First-principles data

In2PAs in P-4m2, +2% uniaxial strain along [001] / DFT-LDA / volume 26.4 Å³ per atom
AlBNP in P3m1, trigonal / DFT (PBE) / elastic constant C33 380.4 GPa / elastic constant C44 80.40 GPa / Poisson's ratio (Hill average) 0.215 / longitudinal speed of sound in a polycrystal 10.37 km/s / transverse speed of sound in a polycrystal 6.247 km/s / elastic Debye temperature 907.6 K
In3GaN4 in C2/m, -1.6% biaxial strain in the (001) plane / DFT (PBE) (remark: doubtful) / electron effective mass 0.10 electron masses
molybdenum tin sulfide MoSnS4 in P-6m2, hexagonal / rev-vdW-DF2 / formation energy -0.49 eV per atom
BaSrPbSnO6 in I-4, tetragonal / DFT (PBE) (remark: doubtful) / hole mass (harmonic mean over directions) 2.951 m_e
bismuth niobium bromide BiNbBr8 in C2/m, monoclinic / PET-OMat-S+D3(BJ) (machine-learned potential) / volume 32.5 Å³ per atom
AlB2-type TiB2 in P6/mmm, hexagonal / SevenNet-l3i5 (machine-learned potential) / volume 8.6 Å³ per atom; vs experiment: volume = 8.59 Å³/atom (diffraction)
4H-Ge in P6_3/mmc, hexagonal / DFT-LDA / volume 21.8 Å³ per atom; vs experiment: Ge (Fd-3m): volume = 22.63 Å³/atom (298 K, diffraction)
Ni in Fm-3m, cubic / r2SCAN meta-GGA / elastic Debye temperature 511.9 K; vs experiment: Debye temperature = 375 K (fcc)
indium aluminum oxide In3AlO6 in R3, rhombohedral, (11-20) plane strained biaxially by +1.5%, remaining dimensions unchanged / DFT (PBEsol) (remark: doubtful) / hole mass (harmonic mean over directions) 2.446 m_e
brownmillerite Sr2In2O5 / DFT (PBE) / electron effective mass 0.28 electron masses
Zr2Nb6C3N5 in P3m1, -1.5% biaxial strain in the (0001) plane / DFT (PBE) / lattice constant a 3.026 Å / lattice constant c 23.13 Å / density 7.657 g/cm³ / mean distance to the nearest neighbour 2.252 Å / shortest distance from Nb to its first shell of neighbours 2.224 Å / longest distance from Nb to its first shell of neighbours 2.288 Å
hafnium tin oxide HfSnO4 in P2_1/m, monoclinic, under biaxial strain of -1% in the (010) plane / DFT (PBEsol) / volume 11.4 Å³ per atom
rutile-type ZrO2 / r2SCAN+rVV10 / formation energy -3.73 eV per atom; vs experiment: ZrO2 (phase not stated): formation enthalpy = -258.2 kcal/mol (298 K)
BiSbSeTe2, free-standing 2D crystal / HSE06@PBE (remark: doubtful) / electron affinity 4.40 eV
GeSi2N4 in R3m, rhombohedral, under biaxial strain of +3.6% in the (11-20) plane / DFT-LDA / mean in-plane stress, positive in tension 22.56 GPa